With HSE06, we obtain for orthorhombic tridymite (SiO2) (C2221) (shear strain of +1.8% between the [001] and [100] directions) a calculated minimum direct energy gap of 7.417 eV, a strain energy of 0.394 meV atom⁻¹ and a shear stress τ of 0.455 GPa. Measurements on unstrained SiO2 (P42/mnm) find an optical gap of 8.75 eV (single crystal, 290 K, optical absorption threshold).
With HSE06, we obtain for trigonal In3GaPAs3 (P3m1) ((0001) plane strained biaxially by +1.5%, remaining dimensions unchanged) a calculated minimum direct energy gap of 0.443 eV.
With HSE06, we obtain for GaIn2AlN4 (P4/mmm) (remark: doubtful) a calculated minimum direct energy gap of 1.352 eV.
With HSE12s, we obtain for rhombohedral Pb3CdS2Se2 (R3m) (under biaxial strain of -1.5% in the (11-20) plane) a calculated minimum direct energy gap of 0.934 eV.
With B1WC, we obtain for monoclinic lead titanium oxide (PbTiO3) (P21/m) a calculated minimum direct energy gap of 4.243 eV.
Calculations on orthorhombic ordered Rb2Al2.5In0.5 (Imm2) with HSE06 yield a calculated minimum direct energy gap of 0.643 eV.
With DD-RSH-CAM, we obtain for rhombohedral TlSbF6 (R-3m) (relaxed from R-3m) a calculated minimum direct energy gap of 8.414 eV.
Calculations on Bi2MoO6 (I-42m) with evGW0@r2SCAN yield a calculated minimum direct energy gap of 3.958 eV.
With SOGGA11-X, we obtain for tetragonal Tl2SnH5F (I4mm) a calculated minimum direct energy gap of 4.207 eV and a median of the energy distribution of optical transitions of 8.088 eV.
With HSE06, we obtain for wurtzite-kesterite Ag2ZnSiS4 (external pressure of 6 GPa) a calculated minimum direct energy gap of 3.323 eV and a directionally averaged hole effective mass (harmonic mean) of 0.770 m_e. Measurements on Ag2ZnSiS4 (monoclinic, Pc) at ambient pressure find a band gap of 3.28 eV (direct).
With r2SCAN, we obtain for tetragonal AgLi2PSe4 (I-42m) a calculated minimum direct energy gap of 2.019 eV.
Calculations on trigonal Pb3SeTe2 (P-3m1) with r2SCANh yield a calculated minimum direct energy gap of 1.173 eV.